Calculated properties

Formula & Space group & Case & Theory & Remark & Result & measured \\
\hline
InBN2 & P-4m2 & - & PET-OMAD-S (machine-learned potential) & - & softest optical mode frequency at q = 0 (negative if unstable) 252.3 cm⁻¹ & - \\
TeSe3 & R-3c & - & r²SCAN & - & average nearest-neighbor distance 2.825 angstrom; unit-cell parameter a 7.072 angstrom; c-axis lattice parameter 13.91 angstrom; ⟨d⟩ from the Se site to its 2 NNs 2.825 angstrom & - \\
B1 strontium selenide & - & at p = 4 GPa & PBE & - & cell volume per atom 28.9 A^3/atom & SrSe (Fm-3m) at ambient pressure: volume 30.23 Å³/atom (diffraction) \\
LaIn & Pm-3m & with the lattice vectors of YIn & r²SCAN & - & near-Fermi-level density of states (DOS, window half-width ≈ 0.2 eV) 0.535 states/eV per atom; mean carrier speed at the Fermi energy 3.364 10⁵ m/s & - \\
NiAs-type platinum monobismuthide & P6_3/mmc & - & PBEsol & - & bulk elastic modulus 123 GPa & - \\
Sc3AlN4 & I4/mmm & -0.5% biaxial strain in the (001) plane & PBEsol & - & S-wave velocity of the polycrystalline material 6.262 km s⁻¹; elastic Debye temperature θ_D 940.9 K & - \\
Ga3NP2 & P3m1 & - & B3LYP & - & calculated band-gap energy 0.47 eV & - \\
CsCl-type CoGa & - & with the lattice vectors of CoAl & PBEsol & - & net spin moment 0.00 μB per atom & - \\
Ba2Si & Pnma & - & PBEsol & - & bulk elastic modulus 26 GPa & - \\
half-Heusler zirconium nickel tin & - & - & PBEsol & - & ρ 7.978 g/cm3; average nearest-neighbor distance 2.628 angstrom; unit-cell parameter a 6.070 angstrom; ⟨d⟩ from the Zr site to its 4 NNs 2.628 angstrom & density 7.81 g/cm³ (MgAgAs type, X-ray density, X-ray powder diffraction), a = 6.109 Å (neutron powder diffraction) \\
BaCO3 (barium carbonate) & R3m & uniaxial [0001] strain of +3% & PBE & - & cell volume per atom 15.9 A^3/atom & unstrained BaCO3 (Pnma): volume 15.23 Å³/atom (298 K, diffraction) \\
B2NAs & P-4m2 & (001) in-plane biaxial strain of -2% & r2SCAN+rVV10 & - & elastic strain energy 11.61 meV atom⁻¹; mean biaxial stress (tension positive) -9.879 GPa & - \\
LaBi2O4Cl & P4/mmm & on the lattice of YBi2O4Cl & optB88-vdW & - & calculated E_g^dir 1.384 eV & unstrained LaBi2O4Cl (P21/c): band gap 2.79 eV (powder, optical absorption edge) \\
RhAl (rhodium aluminide) & P3m1 & - & optB86b-vdW & - & cell volume per atom 14.5 A^3/atom & - \\
rutile magnesium fluoride & P4_2/mnm & uniaxial [001] strain of +2% & PBEsol+D3 & - & calculated E_g^dir 6.613 eV & unstrained MgF2 (P42/mnm): band gap 12.0 eV \\
BaMg2Sb2 & P-3m1 & at 1.5 GPa & AM05 & - & average electron effective mass 0.32 m_0 & - \\
C (carbon) & R-3m & (0001) in-plane biaxial strain of -1% & rev-vdW-DF2 & - & lattice strain perpendicular to the (0001) planes -0.268 % & - \\
wurtzite boron phosphide & P6_3mc & - & PBEsol & - & m_h* (harmonic average over directions) 0.363 m_0; G_Hill 163.7 GPa; modulus of elasticity (Hill average) 371.7 GPa; stiffness matrix element C11 412.6 GPa; stiffness matrix element C12 63.28 GPa & BP (F-43m): shear modulus 157 GPa (polycrystal, derived from nanoindentation modulus and X-ray bulk modulus), Young's modulus 362 GPa (polycrystal, nanoindentation) \\
zinc-blende ZnS & F-43m & at 2.5 GPa & rSCAN & - & calculated band-gap energy 2.86 eV & ZnS (β, F-43m) at ambient pressure: band gap 3.6 eV (0 K) \\
SnSiO4 & I41md & - & PBEsol & - & relative permittivity ε_r (electronic contribution, averaged over directions) 4.023; static refractive index n(0) averaged over directions 2.006; birefringence Δn (n_e − n_o) 0.081 & - \\
RuIr & R-3m & - & SevenNet-l3i5 (machine-learned potential) & - & cell volume per atom 14.2 A^3/atom & - \\
B4 magnesium sulphide & - & - & PET-OMAD-S (machine-learned potential) & without LO-TO splitting & highest Γ-point phonon frequency 335 cm⁻¹ & MgS (Fm-3m): highest zone-centre phonon 240 cm⁻¹ (infrared spectroscopy) \\
rosiaite (lead metaantimonate) & - & at p = 12 GPa & vdW-DF-cx & - & calculated E_g^dir 2.143 eV & - \\
zinc blende ZnSe & F-43m & at p = 2 GPa & PBEsol & - & G_Hill 28.61 GPa; modulus of elasticity (Hill average) 76.14 GPa; stiffness matrix element C11 97.96 GPa; stiffness matrix element C12 63.34 GPa; stiffness matrix element C44 40.07 GPa & ZnSe (F-43m) at ambient pressure: shear modulus 29.1 GPa, C44 44.1 GPa (298 K); ZnSe (cubic, F-43m) at ambient pressure: Young's modulus 67.2 GPa, C11 81 GPa (293 K), C12 48.81 GPa (single crystal, 298 K, constant E) \\